With r²SCAN+rVV10, we obtain for hexagonal CsNiF3 (space group P63/mmc) (spins alternating (0001) planes) a cell volume per atom of 16.9 Å3/atom. Measurements on CsNiF3 (P63/mmc) find a volume of 17.60 Å³/atom (diffraction).
With PET-OMat-S (machine-learned potential), we obtain for YLuAu6 (space group No. 25) (-0.75% axial strain in the [001] direction) a cell volume per atom of 19.7 Å3/atom.
With DFT (r2SCAN), we obtain for RbYIn2Br6 (space group No. 146) (biaxial ε∥ = -1.6%, (10-10) plane) a cell volume per atom of 39.1 Å3/atom.
With DFT (PBEsol), we obtain for Na4Y2ScInS8 (space group C2/m) a cell volume per atom of 21.2 Å3/atom.
With PET-OMAD-S (machine-learned potential), we obtain for K2TaNbO6 (space group No. 8) (+1% axial strain in the [001] direction) a cell volume per atom of 12.8 Å3/atom.
Calculations on SbAs5S3Se6 (space group No. 8) (-3% axial strain in the [100] direction) with r²SCAN+D3(BJ) yield a cell volume per atom of 22.8 Å3/atom.
With rigid-ion Morse (force field), we obtain for SrTi3O7 (space group No. 11) (-1% axial strain in the [100] direction) a cell volume per atom of 12.7 Å3/atom.
With CHGNet 0.3.0 (machine-learned potential), we obtain for La2Pd4Pt2Al (space group C2/m) (+2.4% uniaxial strain along [001]) a cell volume per atom of 19.6 Å3/atom.
Calculations on Co2Cu3Ni3 (space group No. 6) with EAM (force field) yield a cell volume per atom of 11.3 Å3/atom.
Calculations on Sc3Se2S2 (space group C2/m) (+2% uniaxial strain along [010]) with DFT (r2SCAN) yield a cell volume per atom of 22.5 Å3/atom.
With DFT (PBEsol), we obtain for Au2AgCu2In (space group No. 156) a cell volume per atom of 16.0 Å3/atom.
Calculations on GeSeTe (space group No. 71) (P = 4.5 GPa) with r²SCAN+D3(BJ)-ATM yield a cell volume per atom of 26.9 Å3/atom.